Simulation summary

Within HSE06, SrGa2H6 [Pa-3] is found to have a highest Γ-point phonon frequency without LO–TO splitting (HSE06) of 1757 cm⁻¹.
Within r2SCAN, Ni5Cu2Be5Zn2 [Pmm2] (remark: the magnetic order is undecided) is found to have a magnetic moment per atom of 0.01 Bohr magnetons per atom.
MgZr3N4 [Pm-3m] was studied in PBEsol, where its enthalpy of formation equals -1.75 eV per atom.
C54-titanium disilicide was studied in r2SCAN, where its average volume per atom equals 14.0 A^3/atom. Experiment gives it a volume of 14.14 Å³/atom (diffraction).
Within r2SCAN, wurtzite ZnO [P63mc] (temperature: 300) is found to have a phonon thermal conductivity κph in the direction where it is highest, from the Boltzmann equation with r2SCAN at 300 K of 53.11 W m-1 K-1, an isotope-pure κph at T = 300 K, averaged over directions (BTE, r2SCAN) of 53.21 W m-1 K-1, a four-phonon scattering fraction for heat-carrying modes at 300 K from the Boltzmann transport equation with r2SCAN of 14.4 %, a cutoff MFP giving half of the total lattice thermal conductivity at 300 K by the BTE with the r2SCAN meta-GGA of 121.2 nm, a lattice thermal conductivity along the a axis at 300 K from the Boltzmann transport equation with r2SCAN of 45.52 W m-1 K-1 and a b-axis lattice thermal conductivity at 300 K from the Boltzmann transport equation with r2SCAN of 45.52 W m-1 K-1. As measured, it has a thermal conductivity of 60 W/(m K) (wurtzite, in the basal plane).
Within r2SCAN, NaBa2La2AsS4 [C2/m] is found to have an enthalpy of formation of -2.13 eV per atom.
Within r2SCAN, Ba4NiFeRe2O12 [R-3m] is found to have a magnetic moment per atom of 0.00 Bohr magnetons per atom.
Within r²SCAN+rVV10, Ba4Al4SnSi3 [P-6m2] is found to have an enthalpy of formation of -0.50 eV per atom.
LaPaO4 [P4/mmm] was studied in HSE06, where its magnetic moment per atom equals 0.00 Bohr magnetons per atom.
Be2Mn2Al3Rh5Se16 [P2/m] was studied in HSE06, where its computed energy band gap equals 1.33 eV.
Within HSE06+D3, MgAl3NOF12 [Cm] is found to have an average volume per atom of 13.1 A^3/atom.
BeAlAsPo [R3m] was studied in HSE06, where its computed Eg^dir equals 2.07 eV.
Sc3MgB4N2 [R-3m] (spin-orbit: if heavy) was studied in phonons alone in r²SCAN, at 300 K, where its intrinsic (phonon-limited) resistivity ρ at 300 K equals 22.52 uOhm cm and its conduction-electron mean free path at 300 K calculated with r2SCAN plus any correction for spin-orbit interaction equals 12.5 nm.
Sc2InP [P63/mmc] was studied in r2SCAN, where its G equals 45 GPa and its Young's modulus equals 111 GPa.
Within r2SCAN, Tl2Ag2HgZn3As4Se12 [C2] (temperature: 300) is found to have a phonon thermal conductivity κph in the direction where it is highest, from the Boltzmann equation with r2SCAN at 300 K of 0.29 W m-1 K-1, an isotope-pure κph at T = 300 K, averaged over directions (BTE, r2SCAN) of 0.28 W m-1 K-1, a four-phonon scattering fraction for heat-carrying modes at 300 K from the Boltzmann transport equation with r2SCAN of 23.4 %, a cutoff MFP giving half of the total lattice thermal conductivity at 300 K by the BTE with the r2SCAN meta-GGA of 2.0 nm, a lattice thermal conductivity along the a axis at 300 K from the Boltzmann transport equation with r2SCAN of 0.29 W m-1 K-1 and a b-axis lattice thermal conductivity at 300 K from the Boltzmann transport equation with r2SCAN of 0.28 W m-1 K-1.
Sr2Cd17 [R-3m] was studied in r²SCAN, for the best-conducting or the mean polarisation, where its lowest plasmon excitation energy (polarization-averaged or polarized along the best-conducting direction) equals 8.46 eV.